{"formula": "(NO)(PF6)", "sg": "P-1", "xc": "hybrid DFT (HSE06)", "calculated band-gap energy [eV]": 4.86}
{"formula": "AlAs", "sg": "Pbam", "xc": "hybrid DFT (HSE06)", "calculated band-gap energy [eV]": 2.30, "experiment": "AlAs (F-43m): band gap = 2.23 eV (4 K)"}